PBEsol run on HfTiMnRh (space group P4mm, No. 99) finished: Debye temperature (elastic) = 369.9 K
PBEsol run on IrGe (space group R-3m) finished: Debye temperature (elastic) = 191.7 K; vs measured: IrGe (orthorhombic MnP-type, Pnma): Debye temperature 158 K (ceramic, calorimetric, low-temperature specific heat fit below 6 K)